Calculated properties

Compound & Symmetry & System & Theory & Remark & Result & expt. \\
\hline
MgAl2O4 spinel & Fd-3m & +1% uniaxial strain along [110] & DFT (PBEsol) & without LO-TO splitting & highest zone-center phonon 738 cm⁻¹ & unstrained MgAl2O4 (cubic spinel, Fd-3m): highest zone-centre phonon = 782 cm⁻¹ (single crystal, Raman spectroscopy) \\
CaPdNiP2 & I-4m2 & - & HSE06 hybrid DFT & - & density of states within about 0.2 eV of the Fermi level 0.312 states/eV per atom; shear modulus (Hill average) 61.15 GPa; Young's modulus (Hill average) 158.1 GPa; elastic constant C11 204.2 GPa; elastic constant C12 66.87 GPa; elastic constant C13 94.20 GPa & - \\